Computed values

[DFT-PBEsol] Rb2NbSeCl5 (space group I4mm): static k value = 9.9
[SevenNet-l3i5 (machine-learned potential)] AlGaNP (space group P3m1), -1.5% [11-20] uniaxial strain: cell volume per atom = 15.4 A^3/atom
[PBEsol+D3(BJ)] BaCu2S4Si (space group I-42m): lowest zone-centre optic mode frequency (negative when imaginary) = 57.91 cm⁻¹
[DFT-PBEsol] Al3Ni5 (space group Cmmm): bulk modulus K = 185 GPa
[DFT-r2SCAN] Cd6MgSe3Te4 (space group R3m): reciprocal of the direction-averaged inverse hole effective mass = 0.294 m0
[PET-OMat-S (machine-learned potential)] CuHLi (space group P4/mmm) (remark: doubtful: it relaxed to a cell whose proportions differ from the given one's by over 8%; without LO-TO splitting): highest Γ-point phonon frequency = 790 cm⁻¹
[r2SCAN+D3(BJ)] Se2Si (space group Pa-3): calculated density = 5.387 g/cm³, mean nearest-neighbour (NN) spacing = 2.505 Å, unit-cell parameter a = 6.121 Å, minimum distance from Si to any other atom = 2.505 Å; vs measured: Se2Si (phase not stated): density = 3.665 g/cm³
[r2SCAN+D3(BJ)] rhombohedral S (space group R-3) (remark: without LO-TO splitting): highest Γ-point phonon frequency = 473 cm⁻¹; vs measured: highest zone-centre phonon = 471 cm⁻¹ (183 K, Raman)
[r2SCAN+D3(BJ)-ATM] H2Rb2Te (space group C2/c): conduction-band effective mass = 0.82 m0
[DFT-PBEsol] InLiNbTe4Tl (space group I222): conduction-band effective mass = 0.41 m0
[DFT-r2SCAN] CaGePt (space group Imm2), under 4.5 GPa: cell volume per atom = 18.9 A^3/atom; vs measured: CaGePt (Pnma) at ambient pressure: volume = 19.59 Å³/atom (diffraction)
[DFT (LDA)] rocksalt MgSe: total energy per atom referenced to the zinc-blende (B3) structure = -54.74 meV atom⁻¹
[DFT-PBEsol] As2PbSn (space group I-42d): N(E) within ~0.2 eV of E_F = 0.185 states/eV per atom
[HSE12] GeSi3Sn2 (space group Imm2): calculated E_g = 0.63 eV
[DFT-HSE06] Na2PtSe2 (space group Cmc2_1), +1.2% [010] uniaxial strain (remark: without LO-TO splitting): highest Γ-point phonon frequency = 229 cm⁻¹
[r2SCAN+D3(BJ)-ATM] In3Li (space group Pm-3m) (remark: doubtful: the k-mesh, or the interpolation on it, may be too coarse): N(E) within ~0.2 eV of E_F = 0.398 states/eV per atom, average v_F = 11.77 10⁵ m/s
[DFT-PBEsol] OV (space group P4/nmm), +0.75% [100]/[001] shear strain: mean nearest-neighbour (NN) spacing = 2.036 Å, shortest O nearest-neighbour distance = 2.036 Å, largest O–ligand distance in the first coordination shell = 2.118 Å
[optB88-vdW] L12 AlCu3 (space group Pm-3m): cell volume per atom = 12.5 A^3/atom
[DFT-HSE06] GeLi2SiSr2 (space group P4mm): lowest zone-centre optic mode frequency (negative when imaginary) = 95.97 cm⁻¹
[TM] CuZn2GaS4 (space group I-42m): calculated E_g = 1.48 eV
[DFT-PBEsol] AuS2Sc (space group R-3m): reciprocal of the direction-averaged inverse hole effective mass = 0.386 m0, Hill-averaged shear modulus G_H = 17.29 GPa, Hill Young's modulus E_H = 47.93 GPa, single-crystal elastic constant C11 = 78.23 GPa, single-crystal elastic constant C12 = 35.17 GPa
[DFT-r2SCAN] GaInSSe2TeZn (space group P1): lowest zone-centre optic mode frequency (negative when imaginary) = 65.69 cm⁻¹
[DFT-r2SCAN] AlCl6Rb (space group P1): formation energy = -1.54 eV per atom
[DFT (LDA)] Zr2Fe2Al (space group Immm), +3% uniaxial strain along [100]: cell volume per atom = 15.5 A^3/atom
[DFT-r2SCAN] Hf2V3Pt (space group R-3m): c-axis resistivity–mean free path product = 19.57 10⁻¹⁶ Ω m²
[DFT-r2SCAN] Ge2HfTi2V (space group P-4m2): calculated density = 7.837 g/cm³, mean nearest-neighbour (NN) spacing = 2.624 Å, unit-cell parameter a = 3.718 Å, unit-cell edge length c = 7.209 Å, mean bond length between the Hf site and its 8 nearest neighbours = 2.679 Å
[DFT-HSE06] Nb2VMo (space group F-43m): N(E) within ~0.2 eV of E_F = 0.903 states/eV per atom, average v_F = 6.274 10⁵ m/s
[DFT-r2SCAN] Cd6S3Se2Te (space group P-4m2): lowest zone-centre optic mode frequency (negative when imaginary) = 27.99 cm⁻¹, directionally averaged lattice thermal conductivity κ_L at room temperature = 5.084 W/(m·K), lattice contribution to the thermal conductivity normal to the c axis at room temperature = 5.640 W/(m·K), c-axis component of the lattice thermal conductivity tensor at room temperature = 3.972 W/(m·K), average κ_L at room temperature (isotopically pure) = 5.183 W/(m·K)
[optPBE-vdW] S2Se2TeTi (space group P-1), biaxial ε_∥ = +2.4%, (100) plane: cell volume per atom = 25.7 A^3/atom
[DFT-r2SCAN] AuI2In (space group C2/m), +1% [100] uniaxial strain: largest Au–ligand distance in the first coordination shell = 2.937 Å
[DFT-HSE06] CoGeNiSi3 (space group R3m) (remark: without LO-TO splitting): highest Γ-point phonon frequency = 387 cm⁻¹
[PBE0] SrPtSO6 (space group P312): calculated E_g (direct) = 4.803 eV